DFT results

ScAgBr<sub>4</sub> (space group R-3m), neutral Br<sub>i</sub> center, 24-atom supercell by DFT (LDA) -> electronic DOS in a window of about ±0.4 eV centered on the Fermi energy 0.794 states/eV per atom
W<sub>3</sub>Zr<sub>2</sub>HfN<sub>6</sub> (space group P3) by DFT (LDA) -> electronic DOS in a window of about ±0.4 eV centered on the Fermi energy 0.165 states/eV per atom
NiCo<sub>2</sub>Si<sub>6</sub> (space group Immm), neutral Co<sub>Ni</sub> center, 36-atom supercell by DFT (r2SCAN) -> electronic DOS in a window of about ±0.4 eV centered on the Fermi energy 0.250 states/eV per atom
Sn<sub>3</sub>Ge<sub>5</sub> (space group P-43m) by DFT-PBE -> electronic DOS in a window of about ±0.4 eV centered on the Fermi energy 0.088 states/eV per atom, arithmetic mean of the Voigt and Reuss shear moduli 30.61 GPa, E<sub>VRH</sub> 75.70 GPa, alloy formation energy referenced to the Fd-3m phases of tin and germanium 40.16 meV/atom, Poisson's ratio (Hill) 0.236, Vickers hardness (empirical model) 4.623 GPa
hexagonal titanium diboride, Sc<sub>Ti</sub> center, 1 of 8 replaced by DFT (r2SCAN) -> electronic DOS in a window of about ±0.4 eV centered on the Fermi energy 0.123 states/eV per atom
SbVTe3Se, sheet by DFT-PBEsol -> electronic DOS in a window of about ±0.4 eV centered on the Fermi energy 0.541 states/eV per atom, spin polarisation near the Fermi level 39.25 %, maximum atom-resolved spin moment 1.124 μB, mixing enthalpy ΔH<sub>mix</sub> with respect to SbVSe<sub>4</sub> and SbVTe<sub>4</sub> in the same 2D structure -2.474 meV/atom
TaZrC<sub>2</sub> (space group R-3m) by PW91 -> electronic DOS in a window of about ±0.4 eV centered on the Fermi energy 0.283 states/eV per atom
TiN (titanium nitride) (space group I4/mmm), neutral V<sub>Ti</sub> center, (001)-oriented, in-plane biaxial strain of -4.5%, supercell size 32 atoms by DFT-PBEsol -> electronic DOS in a window of about ±0.4 eV centered on the Fermi energy 0.362 states/eV per atom
SnTaSe<sub>4</sub> (space group P-3m1), Sb<sub>Sn</sub> center, 1 of 4 replaced by r2SCAN+rVV10 -> electronic DOS in a window of about ±0.4 eV centered on the Fermi energy 0.364 states/eV per atom
D023 ZrAl3 (space group I4/mmm), neutral Al vacancy (site 3 of 3), 40-atom cell by r2SCAN+D3(BJ)-ATM -> electronic DOS in a window of about ±0.4 eV centered on the Fermi energy 0.279 states/eV per atom
NiPdSi<sub>2</sub> (space group Pmn2<sub>1</sub>), Zn<sub>Si</sub> center (site 2 of 2), 1 of 16 replaced by DFT-PBEsol -> electronic DOS in a window of about ±0.4 eV centered on the Fermi energy 0.283 states/eV per atom
awaruite (Ni<sub>3</sub>Fe) by SCAN -> electronic DOS in a window of about ±0.4 eV centered on the Fermi energy 0.593 states/eV per atom, spin polarisation near the Fermi level -55.16 %, maximum atom-resolved spin moment 3.198 μB [observed: ordered moment 2.97 μB (for Fe, neutron diffraction)]